We ran r2SCAN+rVV10 on a free-standing 2D crystal of B2CS and found that its electron affinity is 3.2 eV.

We ran PBE+D3(BJ) on ScAgP2S6 (space group P-31c) and found that its mean electron effective mass is 2.33 m_e.

When a (11-20) slab of rhombohedral potassium lutetium tetrafluoride (space group R-3m) (5.8 Å film) is calculated with optB88-vdW, the electron affinity is 2.3 eV.

When substitutional copper on the nickel site (CuNi) in tetragonal CoNiSi4 (space group P4/mmm) (1 in 4) is calculated with r2SCAN, the substitution energy is 1.7 eV.

We ran vdW-DF-C09 on monoclinic Y2Sc2AlInN6 (space group Cm) and found that its hole mass (harmonic mean over directions) is 0.477 m_e.

We ran PW91 on a (010) slab of orthorhombic TiGeO4 (space group Cmmm) (9.6 Å film) (remark: doubtful: it includes the strain energy of another functional's geometry) and found that its surface energy is 1.0 J/m2.

When WTiO4 (space group P2/c) is calculated with PBE, the lowest optical phonon at the zone centre (negative if imaginary) is -89.08 cm⁻¹.

When a (010) slab of orthorhombic KLiAu2S2 (space group Amm2) (8.8 Å film) is calculated with HSE06@PBE (remark: doubtful: the cells may differ in a second way, such as a distortion that only some of them made, so their differences needn't come from the stated change), the electron affinity is 2.4 eV.

We ran optB88-vdW on a sheet of HfVS4 (space group P2/m) (1 layer) and found that its density of states within about 0.2 eV of the Fermi level is 0.473 states/eV per atom, its spin polarisation near the Fermi level is 89.03 % and its largest spin moment on one atom is 1.044 μB.

We ran PBEsol on a (101) slab of γ-titanium monoaluminide (space group P4/mmm) (4.6 Å film) and found that its work function is 4.4 eV.

We ran PBE on orthorhombic In4Ga2PNAs4 (space group C222) and found that its formation energy is -0.2 eV/atom.

When a sheet of SnSSe (space group P3m1) (3 layers) is calculated with HSE06@PBE, the theoretical band gap is 1.3 eV. Experimentally, SnSSe (alloy, P-3m1) has a band gap of 1.59 eV (nanostructure, diffuse reflectance).

We ran HSE06 on substitutional fluorine on the oxygen site (FO) in CaC2-type barium dioxide (10% F) and found that its theoretical gap between filled and empty levels is 1.697 eV, its net spin moment of the cell is 1 μB and its largest spin moment on one atom is 0.713 μB.

When a (100) slab of monoclinic NiCu6 (space group C2/m) (8.4 Å film) is calculated with PBE, the surface energy is 1.5 J/m2.

We ran PBEsol+D3 on a free-standing 2D crystal of monoclinic In3GaSe4 (space group Cm) (1 layer) (remark: doubtful: it includes the strain energy of another functional's geometry) and found that its formation energy is -0.4 eV/atom.

When substitutional indium on the aluminum site (InAl) in tetragonal MgZnAl4O8 (space group I-4m2) (1 in 8) is calculated with PBEsol, the lattice constant a is 5.812 Å, the lattice constant c is 8.197 Å, the mean distance from the doped site to its 6 nearest neighbours is 2.129 Å and the change in volume per atom is 4.103 %.

We ran r2SCAN on a free-standing 2D crystal of monoclinic NbSSe (space group Pm) (1 layer) and found that its density of states within about 0.2 eV of the Fermi level is 0.702 states/eV per atom.

We ran PBEsol on orthorhombic Pb2NbTiO6 (space group Pmm2) and found that its volume is 13 Å³/atom.

When the (11-20) surface of ScInAlN3 (space group P3m1) (4.7 Å film) is calculated with PBEsol, the mean distance to the nearest neighbour is 2.086 Å, the distance between the film's outermost nuclei is 3.438 Å and the shortest distance between two atoms is 1.946 Å.

When a (101) slab of collapsed tetragonal calcium iron arsenide (7.3 Å film) is calculated with PBE (remark: doubtful), the density of states within about 0.2 eV of the Fermi level is 1.290 states/eV per atom.

When a sheet of Ga8Se5S3 is calculated with HSE06@PBE (remark: doubtful), the electron affinity is 3.4 eV.

When a (010) slab of orthorhombic TiVO4 (space group Cmmm) (9.8 Å film) is calculated with PBEsol, the density of states within about 0.2 eV of the Fermi level is 0.344 states/eV per atom, the spin polarisation near the Fermi level is 99.09 % and the largest spin moment on one atom is 1.330 μB.

When a free-standing 2D crystal of monoclinic Bi4Sb2Te9 (space group C2/m) (1 layer) is calculated with rVV10, the electron affinity is 4.6 eV.

We ran PBEsol on a (110) slab of CsCl-type caesium hydride (13.6 Å film) and found that its theoretical band gap is 2.2 eV. When CsH (Fm-3m) is measured, the band gap is 4.4 eV (at zero pressure).

We ran PBE on a neutral zirconium vacancy defect (VZr) in monoclinic hafnium zirconate (space group Pc) (24-atom cell) and found that its theoretical widest gap near the Fermi level is 3.612 eV and its theoretical gap between filled and empty levels is 0.000 eV.

When a (11-20) slab of hexagonal MoTiC2 (space group P-6m2) (5.4 Å film) is calculated with RPBE (remark: doubtful: the cells may differ in a second way, such as a distortion that only some of them made, so their differences needn't come from the stated change), the density of states within about 0.2 eV of the Fermi level is 0.495 states/eV per atom.

When ZnCdGa4O8 (space group F-43m) is calculated with GFN1-xTB (tight binding), the transverse speed of sound in a polycrystal is 2.277 km/s and the elastic Debye temperature is 333.8 K.

When a (110) slab of B2 CoFe (5.9 Å film) is calculated with LDA (remark: doubtful), the spin polarisation near the Fermi level is -56.79 %.

We ran PBEsol on P substituting for O (next to 2 Ge and 1 Sn) in GeSnO4 (space group Cmmm) (1 in 16) and found that its net spin moment of the cell is 0.969 μB and its largest spin moment on one atom is 0.382 μB.

When a (010) slab of orthorhombic VMnAlB2 (space group Amm2) (7.3 Å film) is calculated with SevenNet-0 (machine-learned potential), the surface energy is 2.6 J/m2.

When trigonal AgCuBr2 (space group P3m1) is calculated with PBEsol (remark: doubtful: it includes the strain energy of another functional's geometry), the formation energy is -0.3 eV/atom.

When a free-standing 2D crystal of tetragonal PbSnO2 (space group P4mm) (2 layers) is calculated with HSE06@PBE (remark: doubtful), the electron affinity is 1.6 eV.